Computed values

La2ScAlO6 in Cm, monoclinic by MS2 (remark: doubtful: it includes the strain energy of another functional's geometry) -> E_form -3.47 eV/atom
In2Al3As5 in R3m by r2SCAN (remark: doubtful: it includes the strain energy of another functional's geometry) -> E_form -0.51 eV/atom
Hf4Al2CN in P-3m1, trigonal, neutral vacancy on the N sublattice (VN), 32-atom simulation cell, with respect to the elemental phases by PBE -> defect formation enthalpy ΔH_f 4.44 eV
ordered Sn0.375Si0.625 in Cm, monoclinic by PBE -> E_form 0.22 eV/atom
In3Al3As2Sb4 in P3m1, trigonal, neutral Al-on-In antisite (AlIn) (site 1 of 3), 48-atom supercell by r2SCAN -> average outward movement of the atoms coordinating the defect site -0.130 Å, maximum host-atom displacement 0.159 Å
InGa2As3 in Cm, monoclinic, substitutional Sn impurity at the Ga site (SnGa) (site 1 of 2), 12.5% Sn doping, in-plane biaxial strain of +0.8%, (10-10) orientation (pseudocubic {211}) by PBE+D3(BJ) -> calculated HOMO-LUMO gap 0.000 eV
TiTaCoAl3 (010) in Amm2, orthorhombic, 7.5 Å thick film by PBEsol -> N(E) within ~0.2 eV of E_F 0.770 states/eV per atom, largest single-site spin moment (m_max) 0.000 μ_B
Hf2Zr2S5Se3 in Cm, monoclinic by r2SCAN (remark: doubtful) -> conduction-band effective mass 0.52 mₑ
Li2MgMnPd4 in R-3m, rhombohedral, substitutional In impurity at the Pd site (InPd) (next to 4 Li, 1 Mg, 3 Mn and 6 Pd), 6.25% In doping by PBEsol -> lattice parameter a 4.303 Å, c lattice constant 21.15 Å, mean dopant-site bond length (CN = 14) 2.843 Å, relative change in mean atomic volume 1.841 %
ζ′-Au5Sn, neutral Au interstitial (Au_i), 24-atom supercell by PBE (remark: doubtful: the k-mesh, or the interpolation on it, may be too coarse) -> N(E) within ~0.4 eV of E_F 0.245 states/eV per atom
In2AlP3 (010) in Imm2, orthorhombic, 12.2 Å thick film by HSE06@PBE -> E_vac − E_CBM 3.77 eV
SnCdSeTe in R3m, rhombohedral, substitutional Sb impurity at the Sn site (SbSn), substituted fraction x = 1/7 by PET-OMAD-S (machine-learned potential) (remark: doubtful: it includes the strain energy of another functional's geometry) -> substitutional energy 0.51 eV
SrCaTi2O6 in I-42m, (100) surface, 5.4 Å film by PBE (remark: doubtful: it includes the strain energy of another functional's geometry) -> surface energy σ 0.81 J/m2
Ga2TeSe in P-3m1, sheet, 3 layers by PBEsol+D3 -> cleavage energy 0.33 J/m2
Sb2Se2Te in R3m, rhombohedral by PBE+D3(BJ) -> cell volume per atom 27.8 Å3/atom; vs experiment: volume = 28.79 Å³/atom (diffraction)
monoclinic dilithium carbonate (001), 5.8 Å thick film by HSE06@PBE -> E_vac − E_CBM 0.77 eV